{"compound": "ordered LiTa₀.₅Nb₀.₅O₃", "space_group": "Amm2", "method": "MACE-MPA-0 (machine-learned potential)", "average volume per atom [Å3/atom]": 14.7}
{"compound": "MoSSe", "space_group": "P3m1", "method": "MACE-MPA-0+D3(BJ) (machine-learned potential)", "average volume per atom [Å3/atom]": 18.9}
{"compound": "TiNbCo₆", "space_group": "P4/mmm", "method": "PET-OMat-S (machine-learned potential)", "average volume per atom [Å3/atom]": 11.8}
{"compound": "CSn₂N₄", "space_group": "Pm", "method": "PET-MAD-S 1.6 (machine-learned potential)", "average volume per atom [Å3/atom]": 12.7}
{"compound": "ordered GeSe₀.₇₅Te₀.₂₅", "space_group": "Pm", "system": "-3.6% isotropic strain within the (001) plane", "method": "rev-vdW-DF2", "average volume per atom [Å3/atom]": 23.5}
{"compound": "ordered Ga₀.₅In₀.₅As₀.₅Sb₀.₅", "space_group": "R3m", "method": "revTPSS", "average volume per atom [Å3/atom]": 28.7}
{"compound": "Bi2Sb2Se3Te3", "space_group": "R3m", "system": "-1% biaxial strain in the (0001) plane", "method": "PBE+D3(BJ)", "average volume per atom [Å3/atom]": 29.5}
{"compound": "PbSrSn₂O₆", "space_group": "P4mm", "method": "SevenNet-0 (machine-learned potential)", "average volume per atom [Å3/atom]": 14.1}
{"compound": "SiO₂", "space_group": "Pccn", "method": "Tersoff (force field)", "average volume per atom [Å3/atom]": 14.7, "experimental value": "SiO2 (P3221): volume 12.57 Å³/atom (diffraction)"}
{"compound": "Mg2Zn2S3Se", "space_group": "P3m1", "method": "PBE", "average volume per atom [Å3/atom]": 22.5}
{"compound": "ordered Ga₀.₇₅Al₀.₂₅P₀.₇₅As₀.₂₅", "space_group": "R3m", "system": "-1.5% isotropic strain within the (11-20) plane", "method": "PET-OMat-S+D3(BJ) (machine-learned potential)", "average volume per atom [Å3/atom]": 20.4}
{"compound": "hexagonal close-packed Ni", "method": "PBEsol", "average volume per atom [Å3/atom]": 10.4, "experimental value": "Ni (Fm-3m): volume 10.94 Å³/atom (diffraction)"}
{"compound": "ordered Cd₀.₂₅Zn₀.₇₅S₀.₅Te₀.₅", "space_group": "P-4m2", "system": "-1.6% isotropic strain within the (001) plane", "method": "PBE", "average volume per atom [Å3/atom]": 25.6}
{"compound": "YIn₂GaO₆", "space_group": "R3", "system": "uniaxial [1-100] strain of -2%", "method": "PET-OMat-S+D3(BJ) (machine-learned potential)", "average volume per atom [Å3/atom]": 12.4}
{"compound": "Ga7PAs6", "space_group": "R3m", "method": "PBE", "average volume per atom [Å3/atom]": 23.3}
{"compound": "Ru₂CoNiSi₈", "space_group": "P2/m", "system": "pressurized to 6 GPa", "method": "PBE", "average volume per atom [Å3/atom]": 13.6}
{"compound": "wurtzite ZnTe", "method": "PBE+D3(BJ)", "average volume per atom [Å3/atom]": 28.0, "experimental value": "volume 27.59 Å³/atom (diffraction)"}
{"compound": "tetragonal WSi₂", "method": "MACE-MPA-0 (machine-learned potential)", "average volume per atom [Å3/atom]": 13.5, "experimental value": "volume 13.48 Å³/atom (diffraction)"}
{"compound": "Pb₃Ge₇", "space_group": "Cm", "method": "PET-MAD-S 1.6 (machine-learned potential)", "average volume per atom [Å3/atom]": 28.1}
{"compound": "BeZn₃Te₄", "space_group": "P3m1", "method": "PET-OMat-S (machine-learned potential)", "average volume per atom [Å3/atom]": 27.8}
{"compound": "CsGeBrI₂", "space_group": "P4/mmm", "method": "PBEsol", "average volume per atom [Å3/atom]": 37.8}
{"compound": "YBaCuRuO₅", "space_group": "P4mm", "system": "+1.6% isotropic strain within the (001) plane", "method": "PBEsol", "average volume per atom [Å3/atom]": 12.8}
{"compound": "In₂PCl", "space_group": "P-6m2", "system": "pressurized to 8 GPa", "method": "rev-vdW-DF2", "average volume per atom [Å3/atom]": 21.1}
{"compound": "AuAgSe", "space_group": "Pmmm", "system": "pressurized to 15 GPa", "method": "WC", "average volume per atom [Å3/atom]": 20.4}
{"compound": "ordered WSe₁.₇₅Te₀.₂₅", "space_group": "P3m1", "system": "+3% isotropic strain within the (0001) plane", "method": "GFN1-xTB (tight binding)", "average volume per atom [Å3/atom]": 19.8}
{"compound": "SnSb₂O₄", "space_group": "R-3m", "method": "r²SCAN+D3(BJ)", "average volume per atom [Å3/atom]": 15.7}
{"compound": "GeSb2S4", "space_group": "I-4m2", "method": "SevenNet-l3i5 (machine-learned potential)", "average volume per atom [Å3/atom]": 23.8}
{"compound": "ordered W₀.₂₅Mo₀.₇₅O₃", "space_group": "Pm", "system": "uniaxial [100] strain of +1%", "method": "rVV10", "average volume per atom [Å3/atom]": 12.9}
{"compound": "β-LiPb", "method": "PBE", "average volume per atom [Å3/atom]": 22.9, "experimental value": "volume 21.84 Å³/atom (diffraction)"}
{"compound": "TaSi2C3", "space_group": "I-4m2", "method": "PBEsol", "average volume per atom [Å3/atom]": 11.6}
{"compound": "stannite Cu₂MnSnS₄", "space_group": "I-42m", "system": "-0.75% isotropic strain within the (100) plane", "method": "PBE", "average volume per atom [Å3/atom]": 20.6}
{"compound": "Cd₃SSeTe", "space_group": "Cc", "method": "PET-OMat-S (machine-learned potential)", "average volume per atom [Å3/atom]": 30.5}